Computed values

When Mg<sub>2</sub>SiGeSb<sub>4</sub> [I-4] is calculated with HSE06, the density is 4.303 g/cm³, the mean distance to the nearest neighbour is 2.650 Å, the lattice constant a is 6.401 Å, the lattice constant c is 11.99 Å, the mean distance from Ge to its 4 nearest neighbours is 2.651 Å and the mean distance from Si to its 4 nearest neighbours is 2.582 Å. When Sc<sub>2</sub>IrAg [P4/mmm] is calculated with PBEsol, the elastic constant C13 is 105.0 GPa, the elastic constant C33 is 130.4 GPa, the elastic constant C44 is 61.38 GPa, the Drude plasma energy (mean over directions) is 4.601 eV, the Drude plasma energy (in the basal plane) is 4.246 eV and the Drude plasma energy (along c) is 5.238 eV. When TaIrRhIn [I-4m2] is calculated with LDA, the formation energy is -0.45 eV/atom. We ran WC on Ca2GeSe3 [P-3m1] and found that its volume is 24.3 Å³/atom. We ran PBEsol on RbMgCl3 [Pm-3m] (+1% biaxial strain in the (110) plane, other dimensions held) (remark: without LO-TO splitting) and found that its highest zone-center phonon is 265 cm-1. When MgSiAs<sub>2</sub> [Pna2<sub>1</sub>] is calculated with PBEsol, the bulk modulus is 62 GPa. When YScCu<sub>2</sub>Si<sub>2</sub> [Imm2] is calculated with BEEF-vdW (remark: doubtful: the cell and its end members may not have kept one structure), the energy of mixing from YCuSi and ScCuSi in the P63/mmc structure is 23.3 meV/atom. When BaSrPt<sub>2</sub>Ge<sub>6</sub> [Amm2] is calculated with PBEsol, the density of states within about 0.2 eV of the Fermi level is 0.321 states/eV per atom. When LiFe2IO6 [R3] is calculated with LDA, the largest spin moment on one atom is 3.461 μB. When BeZn<sub>3</sub>S<sub>2</sub>Se<sub>2</sub> [Cmm2] (+0.5% equibiaxial strain in (001)) is calculated with HSE06, the calculated smallest direct gap is 3.261 eV. When NiPtAg<sub>2</sub>O<sub>4</sub> [P2/m] (under uniaxial strain of +3% in the [010] direction, other dimensions fixed) is calculated with HSE06, the lowest optical phonon at the zone centre (negative if imaginary) is 26.95 cm⁻¹. When Sr<sub>3</sub>N<sub>2</sub> [C2/m] is calculated with LDA, the calculated band gap is 0.69 eV. When MgAgSb [P63mc] is calculated with HSE06, the density of states within about 0.2 eV of the Fermi level is 0.084 states/eV per atom. When NiCuSn<sub>4</sub> [P4/mmm] (applied [110]–[001] shear of +2.4%) is calculated with PBEsol, the lowest optical phonon at the zone centre (negative if imaginary) is 60.66 cm⁻¹. When Ta8Si3C [P-3m1] is calculated with r2SCAN, the volume is 16.7 Å³/atom. We ran HSE06 on CaGaSi [Pmmm] and found that its volume is 21.7 Å³/atom. We ran r2SCAN on AlAs (-1% equibiaxial strain in (111)) and found that its volume is 22.5 Å³/atom. When unstrained AlAs (F-43m) is measured, the volume is 22.67 Å³/atom (diffraction). When CaPb<sub>2</sub>SnTe<sub>4</sub> [P2/m] (+1.2% axial strain in the [001] direction) is calculated with PBEsol (remark: without LO-TO splitting), the highest zone-center phonon is 170 cm-1. We ran PBEsol on Al5P2AsSb2 [R3m] and found that its bulk modulus is 67 GPa. When Li<sub>7</sub>O<sub>2</sub>I<sub>3</sub> [I4/mmm] is calculated with r²SCAN+D4, the formation energy is -1.72 eV/atom. When InGaPSb [P3m1] (-2% equibiaxial strain in (0001)) is calculated with r2SCAN, the volume is 26.6 Å³/atom. When ordered In0.2Ga0.2Al0.6Sb [R3m] is calculated with r2SCAN, the volume is 30.4 Å³/atom. When PbHgBr<sub>2</sub>I<sub>2</sub> [C2/m] is calculated with r²SCAN+D3(BJ), the mean distance from the Hg site to its 6 nearest neighbours is 2.983 Å. When Y<sub>3</sub>Ag<sub>2</sub>Ga [P4/mmm] is calculated with PBEsol, the lowest optical phonon at the zone centre (negative if imaginary) is 67.57 cm⁻¹.